| Crystal | Space group | Method | Result | experiment |
|---|---|---|---|---|
| AgMnPO4 | P-1, #2 | HSE | computed bandgap 3.30 eV | - |
| HfTaSe4 | C2/m, #12 | r²SCAN+rVV10 | absorption cross section per unit volume of a small sphere in water from 400 to 700 nm 19 μm²/μm³; absorption cross section per unit volume of a small sphere in water from 700 to 1350 nm 7.1 μm²/μm³ | - |
| Sc5RuAg4 | P4/mmm, #123 | r²SCAN | closest Sc–Ru contact distance 2.79 angstrom; closest Sc–Ag contact distance 2.94 angstrom | - |
| BaYMn2O6 | C2/m, #12 | r²SCAN+U | principal EFG component Vzz at the Mn site 0.58 ×10²¹ V/m²; Mn quadrupolar asymmetry parameter ηQ 0.20; Mn quadrupolar coupling constant CQ (absolute value) 4.59 MHz; Mn NQR frequency ν_NQR (highest line) 1.37 MHz | - |
| SrMgH4 | Cmc21 | r²SCAN | Pugh's ratio B/G 1.40; longitudinal wave speed cL 5.52 km s⁻¹; shear wave velocity 3.34 km s⁻¹; mean sound speed 3.69 km s⁻¹; Debye temperature TD 475 K; minimum phonon thermal conductivity 1.3 W/m-K | - |
| Co(NO3)2·2H2O | P21/c | r²SCAN+U+rVV10 | mh at 11° to [001] 7.8 m_0; b-axis hole mass mh,b 11 m_0; hole effective mass at 11° from the normal to the bc plane 28 m_0 | - |
| Ca2Ta2O7 | C2/m | r²SCAN | electron effective mass 4.70 m_0 | - |
| Cu5Ge2Te7 | C2, #5 | r²SCAN+rVV10 | cell volume per atom 26.0 Å³/atom | - |
| Sr2Mg | P4/mmm, #123 | r²SCAN | Im ε_inter at ħω = 0.5 eV 58; Im ε_inter at ħω = 0.75 eV 24; Im ε_inter at ħω = 1 eV 21; Im ε_inter at ħω = 1.25 eV 14; Im ε_inter at ħω = 1.5 eV 10; Im ε_inter at ħω = 2 eV 4.2 | - |
| Sr2Pd6SiSb | C2/m | r²SCAN | unscreened Drude plasma energy 3.04 eV; smallest principal value of unscreened ħω_p 2.48 eV; lowest volume plasmon energy Ep 10.00 eV; solar absorptance at zero transmittance 47 %; light transmittance τv of a 10 nm layer 28 %; width of the energy range where the principal components of Re ε differ in sign 0.00 eV | - |
| ScRuAl3 | Pm-3m, #221 | r²SCAN | L* 75; a* value 4; b* 1; chroma C* 4 | - |
| Rb2HfS3 | Cmcm | r²SCAN+rVV10 | closest Hf–S contact distance 2.33 angstrom; closest Rb–S contact distance 3.32 angstrom | - |
| Tl2PbHfSe4 | C2/c, #15 | HSE | computed bandgap 1.03 eV | - |
| C14H12BF2NO2 | Cc, #9 | HSE | computed bandgap 2.93 eV | - |
| La3Ni4P4 | Immm, #71 | r²SCAN | ΔHf -1.17 eV per atom | - |
| SrIn4 | I4/mmm, #139 | r²SCAN | principal EFG component Vzz at the Sr site 1.38 ×10²¹ V/m²; Sr quadrupolar asymmetry parameter ηQ 0.00; Sr quadrupolar coupling constant CQ (absolute value) 10.2 MHz; Sr NQR frequency ν_NQR (highest line) 1.70 MHz | - |
| ZnMnCr4Se8 | F-43m, #216 | r²SCAN | electron effective mass 0.70 m_0 | - |
| CaIn5Bi2 | Pbam, #55 | r²SCAN+rVV10 | closest In–Bi contact distance 3.24 angstrom; closest In–In contact distance 3.24 angstrom; closest Ca–Bi contact distance 3.40 angstrom | - |
| Tl2SiSeS2 | P-1, #2 | r²SCAN+rVV10 shifted to the HSE06 gap | n(589 nm) at 27° from the b axis 2.77; refractive index at 589 nm in a direction 4° from the a axis 2.85; refractive index at 589 nm at 28° to the c axis 2.99 | - |
| NiAu2AlO6 | C2/c | r²SCAN+U | magnetization M 0.00 μB per atom | - |
| V2Ru5Rh | I4/mmm, #139 | r²SCAN | worst-axis resistivity scaling figure of merit ρ0 × λ 5.80 ×10⁻¹⁶ Ω m² | - |
| V2Ni8Rh | C2/m, #12 | r²SCAN | cell volume per atom 11.1 Å³/atom | - |
| CuTaO3F | P-1, #2 | r²SCAN | dE_g/dP 1.7 meV/GPa; computed hydrostatic deformation potential of the gap (dE_g/dlnV) -0.11 eV; computed volume deformation potential of the minimum direct band gap 0.24 eV; logarithmic derivative of the magnetic moment with respect to volume 0.12; K 67.5 GPa | - |
| W2Cr3B4 | P2_1/c, #14 | r²SCAN | worst-axis resistivity scaling figure of merit ρ0 × λ 20.4 ×10⁻¹⁶ Ω m² | - |
| Y4GaC2S | P-6m2, #187 | r²SCAN | Im ε_inter at ħω = 0.5 eV 2.2; Im ε_inter at ħω = 0.75 eV 6.1; Im ε_inter at ħω = 1 eV 14; Im ε_inter at ħω = 1.25 eV 18; Im ε_inter at ħω = 1.5 eV 14; Im ε_inter at ħω = 2 eV 11 | - |
| Rh2O3(II)-type Ga2O3 | - | r²SCAN | principal EFG component Vzz at the Ga site 3.59 ×10²¹ V/m²; Ga quadrupolar asymmetry parameter ηQ 0.83; Ga quadrupolar coupling constant CQ (absolute value) 14.8 MHz; Ga NQR frequency ν_NQR (highest line) 8.23 MHz | Ga2O3 (C2/m): quadrupole coupling 17.4 MHz (for Ga, for ⁶⁹Ga at the four-coordinate site, the larger coupling, by solid-state NMR, on a powder) |
| GdSnGe | Cmcm, #63 | r²SCAN | computed bandgap 0.00 eV | - |
| La2Ag6Zn | P-3m1, #164 | r²SCAN | unscreened Drude plasma energy 4.27 eV; smallest principal value of unscreened ħω_p 4.11 eV; lowest volume plasmon energy Ep 9.90 eV; −ε′/ε″ (633 nm) 1.1; solar absorptance at zero transmittance 33 %; light transmittance τv of a 10 nm layer 38 % | - |
| Cr3Ni5 | Cmmm, #65 | r²SCAN | Im ε_inter at ħω = 3 eV 22; Im ε_inter at ħω = 5 eV 7.1 | - |
| Na3Fe2Se4 | Pnma, #62 | r²SCAN | maximum spin moment within an atomic sphere 3.42 Bohr magnetons; average spin splitting in the highest 1 eV of occupied states 0.017 eV; average spin splitting within 1 eV above the conduction band minimum 0.007 eV | - |
| Ni2CoSe2 | Ibam | r²SCAN | Ni 3d contribution to N(EF) in states per eV per Ni atom 0.41; Co 3d contribution to N(EF) in states per eV per Co atom 0.56; Se 4p contribution to N(EF) in states per eV per Se atom 0.17 | - |
| Ti5NbSb2 | P-4m2, #115 | r²SCAN | mean interband ε″ (800–2500 nm) 44 | - |